DFT results

hexagonal LaNi4Cu (space group P-6m2) was studied in DFT (PBEsol), where its total magnetic moment per atom equals 0.09 μB/atom.
tetragonal Sr2ZrRuO6 (space group I4/m) (on the lattice of Sr2HfZrO6) was studied in r2SCAN meta-GGA, where its total magnetic moment per atom equals 0.20 μB/atom.
Within DFT-LDA, WVS2Te2 (space group P3m1) is found to have a total magnetic moment per atom of 0.11 μB/atom.
Within SCAN, tetragonal SrCr2As2 (space group I4/mmm) is found to have a total magnetic moment per atom of 0.00 μB/atom.
rhombohedral TiBiFe2O6 (space group R3) (at 3 GPa) was studied in HSE06 hybrid DFT (remark: not the ground state), where its total magnetic moment per atom equals 0.90 μB/atom.
orthorhombic CrNiF4 (space group Cmmm) was studied in LDA+U (remark: not the ground state), where its total magnetic moment per atom equals 1.00 μB/atom.
Within r2SCAN meta-GGA, monoclinic CdCuV2O7 (space group C2) is found to have a total magnetic moment per atom of 0.09 μB/atom.
Within DFT (PBEsol), orthorhombic CrMn2 (space group Fmmm) is found to have a total magnetic moment per atom of 0.50 μB/atom.
trigonal MnNbAs2 (space group P-3m1) (+1% biaxial strain in the (0001) plane) was studied in DFT (PBEsol), where its total magnetic moment per atom equals 0.54 μB/atom.
Experiment gives unstrained CrTe (P63/mmc) a saturation moment per atom of 1.2 μB. NiAs-type CrTe (space group P63/mmc) (+2.4% biaxial strain in the (11-20) plane) was studied in DFT (PBE), where its total magnetic moment per atom equals 1.80 μB/atom.
trigonal Pb2NiZn7O10 (space group P3m1) was studied in r2SCAN meta-GGA, where its total magnetic moment per atom equals 0.10 μB/atom.
In the lab, unstrained Fe (bcc, Im-3m) shows a saturation moment per atom of 2.2 μB. bcc Fe (space group Im-3m) (+3% biaxial strain in the (001) plane, other dimensions held) was studied in r2SCAN meta-GGA, where its total magnetic moment per atom equals 2.65 μB/atom.
Within LDA+U, LiVF3 (space group R-3) is found to have a total magnetic moment per atom of 0.00 μB/atom.
As measured, ScFe2 (P63/mmc) has a net moment of 0.773 μB/atom (at 4 K, from magnetisation isotherms, on a powder). C14 ScFe2 (space group P63/mmc) (+2% biaxial strain in the (0001) plane, other dimensions held) was studied in DFT-LDA, where its total magnetic moment per atom equals 0.77 μB/atom.
tetragonal La2CoSnO6 (space group P4/mmm) (at 9 GPa) was studied in vdW-DF-C09 (remark: doubtful), where its total magnetic moment per atom equals 0.05 μB/atom.
LuCo3B2 (space group P6/mmm) (on the lattice of LuOs3B2) was studied in DFT (PBEsol), where its total magnetic moment per atom equals 0.10 μB/atom.
Within PBE+U, tetragonal Gd2Cu6As5 (space group I4/mmm) is found to have a total magnetic moment per atom of 1.10 μB/atom.
monoclinic ZrW2VSi4 (space group Pm) was studied in DFT (PBEsol), where its total magnetic moment per atom equals 0.06 μB/atom.
orthorhombic NaCuCoO2 (space group Pnma) was studied in PBE+U, where its total magnetic moment per atom equals 0.60 μB/atom.
cubic NiO (space group Fm-3m) (+1.5% biaxial strain in the (001) plane, other dimensions held) was studied in LDA (VWN) (remark: not the ground state), where its total magnetic moment per atom equals 0.00 μB/atom.
Within r2SCAN meta-GGA, MnRuCo2Pt2Ni2 (space group P4/mmm) (-3.6% biaxial strain in the (001) plane, other dimensions held) is found to have a total magnetic moment per atom of 1.25 μB/atom.
EuZnP (space group P63/mmc) was studied in PBE+U, where its total magnetic moment per atom equals 2.36 μB/atom.
Within HSE06 hybrid DFT, La2CoHfO6 (space group Fm-3m) (on the lattice of La2CoTiO6) is found to have a total magnetic moment per atom of 0.09 μB/atom.
Within DFT (PBE), rhombohedral K2RuCl3Br3 (space group R3m) (+3% biaxial strain in the (0001) plane, other dimensions held) is found to have a total magnetic moment per atom of 0.22 μB/atom.
tetragonal CrMn2GaN (space group P4/mmm) was studied in rVV10, where its total magnetic moment per atom equals 0.41 μB/atom.
LiPbCr2F9 (space group C2/c) was studied in PBE+U, where its total magnetic moment per atom equals 0.00 μB/atom.
Within WC, cubic CoTi (space group Pm-3m) (on the lattice of CoAl) (remark: doubtful) is found to have a total magnetic moment per atom of 0.00 μB/atom.
NiAs-type CrSb (started as Pnma) was studied in DFT (PBE), where its total magnetic moment per atom equals 1.40 μB/atom.
Within vdW-DF-cx, orthorhombic HfCo5NiGe6 (space group Cmm2) (remark: doubtful: the result may owe much to the strain of another method's geometry) is found to have a total magnetic moment per atom of 0.02 μB/atom.
cubic NbNi3 (space group Pm-3m) (at 7.5 GPa) was studied in DFT (PBE), where its total magnetic moment per atom equals 0.19 μB/atom.
Within DFT-LDA, tetragonal Sc3V3Tl2C2 (space group P-4m2) (-0.5% biaxial strain in the (110) plane) is found to have a total magnetic moment per atom of 0.27 μB/atom.
As measured, Pt3Fe (disordered, Fm-3m) has a saturation moment per atom of 1 μB (disordered by plastic deformation, 24.9 at.% Fe). monoclinic Pt3Fe (space group C2/m) was studied in DFT (PBE), where its total magnetic moment per atom equals 0.97 μB/atom.